Crystal, Space group, Method, PBEsol volume at 300 K including vibrational effects [Å3/atom], experiment
Zr3Ir3BeP2, P-62m, "PBEsol, at 300 K with vibrations", 14.93, -
K₂LaBrF₄, #123, "PBEsol, at 300 K with vibrations", 20.69, -
ZrSi, #225, "PBEsol, at 300 K with vibrations", 19.20, ZrSi (Cmcm): volume = 17.49 Å³/atom (diffraction)
La₃DyC₈, #123, "PBEsol, at 300 K with vibrations", 15.93, -